## rhombohedral NaInO<sub>2</sub> (sodium indate) (R-3m, no. 166)
PET-OMAD-S (machine-learned potential) results
G<sub>H</sub>: 56.92 GPa
modulus of elasticity (Hill average): 141.9 GPa
elastic modulus C<sub>11</sub>: 216.2 GPa
elastic modulus C<sub>12</sub>: 72.02 GPa
elastic modulus C<sub>13</sub>: 39.53 GPa
elastic modulus C<sub>33</sub>: 137.2 GPa

## tetragonal AlBN<sub>2</sub> (P-4m2, no. 115)
PET-OMAD-S (machine-learned potential) results
G<sub>H</sub>: 165.6 GPa
modulus of elasticity (Hill average): 410.1 GPa
elastic modulus C<sub>11</sub>: 538.5 GPa
elastic modulus C<sub>12</sub>: 52.70 GPa
elastic modulus C<sub>13</sub>: 168.9 GPa
elastic modulus C<sub>33</sub>: 495.8 GPa

## rhombohedral InBPSb (R3m, no. 160)
PET-OMat-S (machine-learned potential) results
G<sub>H</sub>: 42.04 GPa
modulus of elasticity (Hill average): 104.6 GPa
elastic modulus C<sub>11</sub>: 127.2 GPa
elastic modulus C<sub>12</sub>: 34.62 GPa
elastic modulus C<sub>13</sub>: 33.29 GPa
elastic modulus C<sub>33</sub>: 158.2 GPa

## cubic BN (boron nitride) (F-43m, no. 216), under uniaxial strain of +2.4% in the [001] direction
PBEsol results
G<sub>H</sub>: 376.6 GPa
modulus of elasticity (Hill average): 840.1 GPa
total energy per atom referenced to zero strain: 7.537 meV atom⁻¹
uniaxial normal stress (compression negative): 17.41 GPa
polycrystalline Poisson's ratio ν (Hill average): 0.115
expt.: unstrained BN (cubic, F-43m): Poisson's ratio 0.12; unstrained BN (zincblende, F-43m): shear modulus 399 GPa (single crystal, Brillouin scattering), Young's modulus 833 GPa

## rhombohedral sodium niobium oxide (R3c, no. 161)
PET-OMAD-S (machine-learned potential) results
G<sub>H</sub>: 52.55 GPa
modulus of elasticity (Hill average): 136.2 GPa
elastic modulus C<sub>11</sub>: 203.9 GPa
elastic modulus C<sub>12</sub>: 72.74 GPa
elastic modulus C<sub>13</sub>: 64.25 GPa
elastic modulus C<sub>33</sub>: 190.1 GPa

## hexagonal BaAuSb (P6<sub>3</sub>/mmc, no. 194)
PET-OMAD-S (machine-learned potential) results
G<sub>H</sub>: 27.41 GPa
modulus of elasticity (Hill average): 69.25 GPa
elastic modulus C<sub>11</sub>: 112.0 GPa
elastic modulus C<sub>12</sub>: 44.34 GPa
elastic modulus C<sub>13</sub>: 26.40 GPa
elastic modulus C<sub>33</sub>: 55.06 GPa

## D022 vanadium trialuminide
PET-OMAD-S (machine-learned potential) results
G<sub>H</sub>: 91.05 GPa
modulus of elasticity (Hill average): 216.1 GPa
elastic modulus C<sub>11</sub>: 217.0 GPa
elastic modulus C<sub>12</sub>: 92.65 GPa
elastic modulus C<sub>13</sub>: 42.11 GPa
elastic modulus C<sub>33</sub>: 247.5 GPa

## tetragonal ordered AlSb<sub>0.25</sub>As<sub>0.75</sub> (I-42m, no. 121)
PET-OMAD-S (machine-learned potential) results
G<sub>H</sub>: 34.82 GPa
modulus of elasticity (Hill average): 88.01 GPa
elastic modulus C<sub>11</sub>: 93.32 GPa
elastic modulus C<sub>12</sub>: 46.38 GPa
elastic modulus C<sub>13</sub>: 46.71 GPa
elastic modulus C<sub>33</sub>: 92.91 GPa

## monoclinic BaSrNBr (P2/m, no. 10)
PET-OMAD-S (machine-learned potential) results
G<sub>H</sub>: 21.40 GPa
modulus of elasticity (Hill average): 54.81 GPa
max. Γ phonon freq. (computed cell): 367.4 1/cm
enthalpy of mixing ΔH<sub>mix</sub> from the R-3m end members Sr<sub>2</sub>NBr and Ba<sub>2</sub>NBr: 29.95 meV atom⁻¹
polycrystalline Poisson's ratio ν (Hill average): 0.280
aggregate compressional wave velocity V<sub>P</sub>: 3.738 km/s

## half-Heusler HfPtGe, (110) biaxial strain, ε = +1%
PBEsol results
G<sub>H</sub>: 64.12 GPa
modulus of elasticity (Hill average): 169.2 GPa
total energy per atom referenced to zero strain: 2.745 meV atom⁻¹
average in-plane stress (tensile positive): 2.682 GPa
polycrystalline Poisson's ratio ν (Hill average): 0.319

## MgCu2-type YNi<sub>2</sub>
PET-OMAD-S (machine-learned potential) results
G<sub>H</sub>: 52.51 GPa
modulus of elasticity (Hill average): 137.8 GPa
elastic modulus C<sub>11</sub>: 177.1 GPa
elastic modulus C<sub>12</sub>: 94.29 GPa
elastic modulus C<sub>44</sub>: 61.58 GPa
polycrystalline Poisson's ratio ν (Hill average): 0.312

## tetragonal TiCuAl<sub>2</sub> (P4/mmm, no. 123)
EAM (force field) results
remark: doubtful: it relaxed to a cell whose proportions differ from the given one's by over 8%
G<sub>H</sub>: 35.58 GPa
modulus of elasticity (Hill average): 92.70 GPa
elastic modulus C<sub>11</sub>: 110.8 GPa
elastic modulus C<sub>12</sub>: 74.99 GPa
elastic modulus C<sub>13</sub>: 59.97 GPa
elastic modulus C<sub>33</sub>: 98.63 GPa